Computed values

Compound, Symmetry, experimental value, Method, Remark, Result
Hf4Ta2O13, #46, -, DFT (r2SCAN), -, computed least direct gap 3.25 eV
RbAu3Se2, P-3m1, -, hybrid DFT (HSE06), -, computed least direct gap 2.94 eV; density 7.19 g/cm³; energy above competing phases -65 meV/atom
LiAg2VO4, #82, -, hybrid DFT (HSE06), -, computed least direct gap 3.20 eV
Hg2O (dimercury oxide), #178, -, hybrid DFT (HSE06), -, computed least direct gap 1.71 eV
NaPrTc2O6, #31, -, r2SCANh, 4f levels left out, computed least direct gap 2.40 eV
Li2MnFe2O5, #1, -, hybrid DFT (HSE06), -, computed least direct gap 3.11 eV
Tl2NiMn2O6, #148, -, r2SCAN+rVV10, -, computed least direct gap 1.79 eV
Li3ZnAlS4, P21, -, DFT (r2SCAN), -, computed least direct gap 3.75 eV
AlHS2, Cmc21, -, hybrid DFT (HSE06), -, computed least direct gap 2.83 eV
K2NiBr6, #128, -, hybrid DFT (HSE06), -, computed least direct gap 0.99 eV
K2Te7, #148, -, hybrid DFT (HSE06), -, computed least direct gap 0.99 eV
RbBi2IF6, #164, -, hybrid DFT (HSE06), -, computed least direct gap 4.09 eV
CsRbHgCl4, Ama2, -, DFT (r2SCAN), -, computed least direct gap 3.58 eV
Li2TlPS4, #121, -, hybrid DFT (HSE06), -, computed least direct gap 3.07 eV
Li3N (trilithium nitride), #160, -, hybrid DFT (HSE06), -, computed least direct gap 3.37 eV
MoSeI, #216, -, hybrid DFT (HSE06), -, computed least direct gap 1.86 eV
Mg3ZnS4, Cmmm, -, hybrid DFT (HSE06), -, computed least direct gap 2.57 eV
NiCr2O7 (nickel(II) dichromate), #4, -, DFT (PBE), -, computed least direct gap 1.06 eV
Sb2Te2Se, P21/m, "Sb2Te2Se (alloy, R-3m): band gap 0.38 eV (4.2 K, infrared transmission)", hybrid DFT (HSE06), -, computed least direct gap 0.80 eV
Ca2PtO4, #55, -, hybrid DFT (HSE06), -, computed least direct gap 3.16 eV
SrHgSe2, #26, -, hybrid DFT (HSE06), -, computed least direct gap 1.67 eV
CsNaCuS3, #5, -, DFT (r2SCAN), -, computed least direct gap 2.06 eV
Li3Ni2NbO6, C2/m, -, r2SCAN+U, -, computed least direct gap 3.69 eV
Cs2BaOsO6, #225, -, hybrid DFT (HSE06), -, computed least direct gap 2.30 eV
SnRu2O2Cl4, #12, -, hybrid DFT (HSE06), -, computed least direct gap 1.21 eV
LiCuAl2Se4, #82, -, hybrid DFT (HSE06), -, computed least direct gap 3.00 eV; density 4.07 g/cm³; energy above competing phases 3 meV/atom
K4CdO2F2, #139, -, r2SCANh, -, computed least direct gap 3.14 eV; density 3.12 g/cm³
BHS, #148, -, DFT (r2SCAN), -, computed least direct gap 4.13 eV
MnPO4 (manganese(III) orthophosphate), #15, -, DFT (r2SCAN), -, computed least direct gap 1.16 eV
NaScTi2O6, #146, -, hybrid DFT (HSE06), -, computed least direct gap 4.95 eV
(ClOF3)2(Cl2), #2, -, hybrid DFT (HSE06), -, computed least direct gap 3.67 eV
Ti2N2S, #194, -, hybrid DFT (HSE06), -, computed least direct gap 1.46 eV